Computed values

- zirconium nitride iodide, 2D sheet, cell parameters taken from UNI: HSE06 theoretical minimum direct energy gap 2.633 eV
- C8H4N2O2 (space group P21/c): evGW0@PBEsol theoretical bandgap 5.84 eV
- PtCoGeSi (space group Pm), cell parameters taken from PtPdGeSi: PBEsol electronic DOS in a window of about ±0.2 eV centered on the Fermi energy 0.359 states/eV per atom
- SnH3BrClF (space group Pnma): r²SCAN+D3(BJ) E_f -0.39 eV atom⁻¹
- Bi2SSe2 (space group C2/m): CAM-B3LYP theoretical bandgap 3.24 eV
- beta-Al2TiO5 (space group Cmcm), -1.2% biaxial strain in the (001) plane: r2SCAN theoretical bandgap 3.51 eV
- thiogallate-type cadmium aluminum selenide, +1.6% biaxial strain parallel to (001): r2SCAN lattice strain Δd/d0 of the (001) planes -1.938 %
- B5Al3PSb7 (space group Pmm2), uniaxially strained by -2.4% along [100]: r2SCAN cell volume per atom 20.9 Å^3/atom
- C6Al2Cl10N2S4 (space group P-1), pressure: 2 GPa: HSE06+D3(BJ) theoretical bandgap 1.53 eV
- Rb3TlNa2Li2Te4 (space group Fmm2): PBEsol (remark: doubtful) average electron effective mass 0.47 m0
- Bi2O2Te (space group I4/mmm), +1.5% shear strain between [100] and [001]: HSE12s theoretical bandgap 0.27 eV
- Zn3Sn2Se5 (space group I4/mmm): r2SCAN cell volume per atom 22.3 Å^3/atom
- YPdCd (space group P-62m): r2SCAN E_f -0.74 eV atom⁻¹
- LaRuOsSi2 (space group I-4m2): HSE06 second-order elastic constant C33 178.8 GPa, second-order elastic constant C44 84.26 GPa, Poisson's ratio (Voigt–Reuss–Hill average) 0.226, longitudinal sound speed in the polycrystalline material 5.315 km s⁻¹, transverse acoustic velocity vT in polycrystalline form 3.161 km s⁻¹, Debye temperature from elastic wave velocities 399.7 K
- Ba3S (space group Cmme): MACE-MPA-0 (machine-learned potential) cell volume per atom 44.4 Å^3/atom
- HfZrSn2Se2Te6 (space group Pm), on the lattice of HfZrTi2Se2Te6: rev-vdW-DF2 electronic DOS in a window of about ±0.4 eV centered on the Fermi energy 0.447 states/eV per atom
- chalcopyrite magnesium silicon arsenide (space group I-42d), -1.5% biaxial strain parallel to (100): HSE06 theoretical bandgap 1.74 eV [experimental value: unstrained MgSiAs2 (I-42d): optical gap 1.83 eV (at an unstated temperature)]
- Ga3Al5N7Sb (space group P3m1): OFR2 electronic DOS in a window of about ±0.4 eV centered on the Fermi energy 0.079 states/eV per atom
- Pt7Ge (space group Fm-3m), uniaxially strained by +2% along [110]: PBEsol cell volume per atom 15.0 Å^3/atom
- Co3AuSn2 (space group P-3m1), spin-restricted: mTASK theoretical bandgap 0.00 eV
- chalcopyrite silver gallium selenide: HSE06 theoretical bandgap 1.42 eV [experimental value: band gap 1.83 eV (direct)]
- KNa2AgO2 (space group I4/mmm): PBEsol wavenumber of the lowest-lying optical phonon at the Brillouin zone centre (negative if imaginary) 114.2 cm-1
- Ti3NbFe (space group C2/m): MACE-MPA-0 (machine-learned potential) (remark: without LO-TO splitting) ω_max(Γ) 262 cm-1
- InPd6Te (space group P4/mmm), +2% [110] uniaxial strain, lateral dimensions fixed: r2SCAN electronic DOS in a window of about ±0.2 eV centered on the Fermi energy 0.464 states/eV per atom, strain energy per atom 4.172 meV per atom, uniaxial stress (tension positive) 3.902 GPa